First-principles data

DFT-PBEsol predicts that Ag2HgPbS2Te2 [C2] (+2% uniaxial strain along [010]) has a volume of 28.8 Å³/atom.
DFT-r2SCAN gives tetragonal ordered Ta0.1Nb0.9 [No. 123] a volume of 18.0 Å³/atom.
rigid-ion Morse (force field) predicts that rhombohedral Al4ZrTi2O12 [No. 148] (uniaxial strain ε = +3% along [11-20]) has a volume of 9.8 Å³/atom.
Experimentally, C14H4S12 (P-1) at ambient pressure has a volume of 15.67 Å³/atom (292 K, diffraction). r2SCAN+D3(BJ) predicts that C14H4S12 [P-1] (at 6 GPa) (remark: doubtful: the cell isn't fully relaxed) has a volume of 12.2 Å³/atom.